Computed values

Crystal & Symmetry & Method & Result & observed \\
\hline
PdSeS & P2$_1$ & HSE06 & theoretical direct band gap 1.49 eV & PdSeS (alloy, Pbca): band gap 0.65 eV \\
CoB$_2$O$_3$F$_2$ & Cmc2$_1$ & r2SCAN+rVV10 & V/N 10 Å³/atom & - \\